Calculated properties

CO2 in P42/mnm, #136; SevenNet-0+D3(BJ) (machine-learned potential) (remark: doubtful: it relaxed to a cell whose proportions differ from the given one's by over 8%); average volume per atom: 14.4 A^3/atom [experiment: CO2 (Pa-3): volume = 14.82 Å³/atom (150 K, diffraction)]
Pd2Ti5 in I4/mmm, #139; PET-OMat-S (machine-learned potential); average volume per atom: 16.6 A^3/atom
CoUP2 in P4/nmm, #129, +3% uniaxial strain along [001]; DFT (r2SCAN) (remark: doubtful); average volume per atom: 16.3 A^3/atom
AlB6Sb7 in R3, #146; hybrid DFT (HSE06); average volume per atom: 19.3 A^3/atom
rhombohedral S, at 4 GPa; HSE06+D3; average volume per atom: 19.8 A^3/atom [experiment: S (R-3) at ambient pressure: volume = 23.56 Å³/atom (183 K, diffraction)]
Zr2WHfSi4 in Pmm2, #25; HISS; average volume per atom: 17.1 A^3/atom
HfCaN2 in Imma, #74, C2/m order; DFT (PBEsol); average volume per atom: 12.6 A^3/atom
TaNbAs2 in Imm2, +2.4% biaxial strain in the (001) plane; DFT (r2SCAN); average volume per atom: 17.9 A^3/atom